According to DFT (PBE), Fe6TeSe5 [R3] (at 8 GPa) has a volume of 15.9 Å³ per atom.
According to LAK, Zr2CN [P3m1] has a density of states within about 0.4 eV of the Fermi level of 0.235 states/eV per atom.
According to SCAN, Nb3Al5 [Pmmm] has a density of states within about 0.2 eV of the Fermi level of 0.495 states/eV per atom.
At the r2SCAN meta-GGA level, NaHgSc2Te4 [P4/mmm] shows a volume of 27.5 Å³ per atom.
At the MS2 level, NiAs-type TiAs [P63/mmc] (+0.8% biaxial strain in the (0001) plane) shows a density of states within about 0.2 eV of the Fermi level of 0.742 states/eV per atom, a mean Fermi velocity of 3.201 10⁵ m/s, an energy relative to the unstrained cell of 0.978 meV/atom and a mean in-plane stress, positive in tension of 1.183 GPa.
According to DFT (PBE), the tungsten molybdenum carbide WMo2C3 [P-6m2] has a volume of 10.4 Å³ per atom.
According to MEAM (force field), FePt intermetallic [Pm-3m] (remark: not the ground state) has a volume of 13.0 Å³ per atom. When FePt (P4/mmm) is measured, the volume is 13.80 Å³/atom (diffraction).
According to AM05, Zn2SSe [P-4m2] has a volume of 20.9 Å³ per atom.
At the DFT (PBE) level, C15 CaPd2 [Fd-3m] (at 3 GPa) shows a density of states within about 0.2 eV of the Fermi level of 0.569 states/eV per atom.
At the SCAN level, the tungsten hafnium oxide WHf3O8 [C2/m] (on the lattice of WTi3O8) shows a density of states within about 0.4 eV of the Fermi level of 0.404 states/eV per atom.
At the DFT (PBE) level, YZnIn [Imma] shows a lattice constant a of 5.587 Å, a lattice constant b of 5.963 Å, a lattice constant c of 8.065 Å, a density of 6.653 g/cm³, a mean distance to the nearest neighbour of 2.991 Å and a shortest distance from In to its first shell of neighbours of 2.870 Å.
At the PW91 level, the ruthenium platinum iridium silicide Ru2PtIrSi4 [Pm] (remark: doubtful: it includes the strain energy of another functional's geometry) shows a formation energy of -0.64 eV per atom.
At the DFT (PBEsol) level, CsAu intermetallic [Pm-3m] shows a volume of 36.3 Å³ per atom. Experimentally, it has a volume of 38.60 Å³/atom (293 K, diffraction).
According to r2SCAN meta-GGA, the tantalum niobium oxide TaNbO5 [C2/m] (-3.6% uniaxial strain along [010]) has an electron effective mass of 0.78 electron masses.
According to PET-OMat-S+D3(BJ) (machine-learned potential), Y4Sb2S3 [P-43m] has a volume of 32.9 Å³ per atom.
At the PBE+U level, SrCo4BiO7 [Cmc21] shows a magnetic moment of 0.01 μB per atom.